Computed values

- TaAgInSn (Pmmm): r2SCAN+SOC cell volume per atom 19.7 Å³/atom
- GeIn2O7Si (P2_1, No. 4): DFT (r2SCAN) cell volume per atom 12.4 Å³/atom
- AuGaZr (F-43m, No. 216): hybrid DFT (HSE06) calculated minimum vertical band gap 1.030 eV
- tin monoxide (Pmn2_1, No. 31), +2.25% shear strain between [100] and [010]: rVV10 lowest ω_opt(Γ) (< 0 if imaginary) 94.75 1/cm
- Al2In (I4/mmm, No. 139): DFT (PBEsol) room-temperature resistivity 6.8 uOhm cm
- Y2Cu2GeSn (P-6m2): DFT (PBEsol) density 6.920 g/cm^3, nearest-neighbor distance averaged over all atoms 2.680 Å, cell length a 4.314 Å, lattice constant c 7.389 Å, mean bond length between the Y site and its 12 nearest neighbours 3.101 Å
- Nb3V (P4/mmm, No. 123): HSE12 lowest ω_opt(Γ) (< 0 if imaginary) 129.2 1/cm
- B2 titanium aluminide: DFT (PBEsol) ΔH_f -0.27 eV/atom; vs experiment: TiAl (P4/mmm): formation enthalpy -72.7 kJ/mol
- MoIr3 (Pm-3m): MS-B86bl cell volume per atom 14.2 Å³/atom; vs experiment: MoIr3 (P63/mmc): volume 14.29 Å³/atom (diffraction)
- AlRu2Ta (I-4m2, No. 119): DFT (r2SCAN) mean density of states in a window of roughly ±0.2 eV centred on E_F 0.518 states/eV per atom, avg. Fermi velocity v_F 4.360 10⁵ m/s, ħω_p (directional average) 4.496 eV, ab-plane unscreened plasma frequency 4.331 eV, bare c-axis plasma frequency ω_p,c 4.811 eV, product of resistivity and electron mean free path, averaged over directions 12.32 10⁻¹⁶ Ω m²
- CdS4Se2Zn5 (P3m1, No. 156): PET-MAD-S 1.6 (machine-learned potential) ΔH_f -0.93 eV/atom
- bismuthinite (bismuth sulfide) (Pnma, No. 62), +0.75% biaxial strain in the (100) plane: r2SCAN+D3(BJ) calculated minimum vertical band gap 1.695 eV; vs experiment: Bi2S3 (Pnma): smallest direct gap 1.7 eV (electrodeposited film)